Computed values

Within GAM, InGa2AlSb4 in R3m is found to have a mean atomic volume of 33 Å³/atom.

orthorhombic ordered AlSnSe1.5S0.5 in Fmm2 was studied in HISS, where its mean atomic volume equals 26 Å³/atom.

Within BLYP, cubic As1 Si1 V6 in Pm-3 is found to have a mean atomic volume of 14 Å³/atom.

Within HSE06 hybrid DFT, tetragonal ordered Hg0.5Mg0.5Se0.75Te0.25 in P-4m2 is found to have a mean atomic volume of 29 Å³/atom.

As measured, unstrained PdTe (P63/mmc) has a volume of 21.17 Å³/atom (diffraction). kotulskite (PdTe) in P6_3/mmc (-2.25% uniaxial strain along [0001]) was studied in PET-OMat-S (machine-learned potential), where its mean atomic volume equals 22 Å³/atom.

As measured, Sn (I41/amd) has a volume of 27.06 Å³/atom (298 K, diffraction). β-Sn in I41/amd was studied in HSE12s, where its mean atomic volume equals 27 Å³/atom.

orthorhombic ordered SnS1.5Se0.5 in Ima2 (-2% biaxial strain in the (001) plane) was studied in DFT (PBEsol), where its mean atomic volume equals 23 Å³/atom.

Within HSEsol, orthorhombic Ga1 Nb1 Ru3 Ti1 in Amm2 (-3% uniaxial strain along [001]) is found to have a mean atomic volume of 14 Å³/atom.

ZnGa2STe2Se in P1 was studied in PET-MAD-S 1.6 (machine-learned potential), where its mean atomic volume equals 27 Å³/atom.

trigonal Mo1 S5 Se1 Ti2 in P3m1 was studied in r²SCAN+rVV10, where its mean atomic volume equals 19 Å³/atom.

monoclinic ordered Mg0.5Zn0.25Cd0.25Se in Cm (+3% biaxial strain in the (010) plane) was studied in r2SCAN meta-GGA, where its mean atomic volume equals 27 Å³/atom.

Experiment gives unstrained AgInS2 (I-42d) a volume of 24.16 Å³/atom (diffraction). Within GAM, tetragonal AgInS2 (-1.5% biaxial strain in the (001) plane) is found to have a mean atomic volume of 26 Å³/atom.

Within HSE06 hybrid DFT, orthorhombic Au2 Cs3 I1 in Immm is found to have a mean atomic volume of 55 Å³/atom.

Within DFT (PBEsol), hexagonal Cd1 Na1 P1 in P6_3/mmc is found to have a mean atomic volume of 22 Å³/atom.

Cs2PbBrI3 in Immm (-0.8% biaxial strain in the (001) plane) was studied in DFT (PBEsol), where its mean atomic volume equals 49 Å³/atom.

monoclinic Cd1 O6 Ta2 in C2/m was studied in DFT (PBEsol), where its mean atomic volume equals 13 Å³/atom.